Simulation summary

- NiRh2Al5 in Pmm2: PET-OMat-S (machine-learned potential) mean atomic volume 14.2 A^3/atom
- cubic Laves phase SrAl₂: PET-OMat-S (machine-learned potential) Hill-averaged shear modulus GH 45.14 GPa, E_VRH 103.0 GPa, elastic constant C11 98.68 GPa, elastic constant C12 22.22 GPa, elastic constant C44 50.43 GPa, ν_VRH 0.140
- HfZrGe2O8 in I-4m2: GGA-PBE hole effective mass mh* harmonically averaged over directions 2.463 m_e, Hill-averaged shear modulus GH 84.84 GPa, E_VRH 222.2 GPa, elastic constant C11 340.2 GPa, elastic constant C12 73.42 GPa
- CuPt-ordered InGaP₂, +2% biaxial strain in the (0001) plane: DFT-LDA (remark: without LO-TO splitting) highest-frequency Γ mode without LO–TO splitting 355 1/cm [experiment: unstrained InGaP2 (alloy, F-43m): highest zone-centre phonon = 372 cm⁻¹ (infrared transmission)]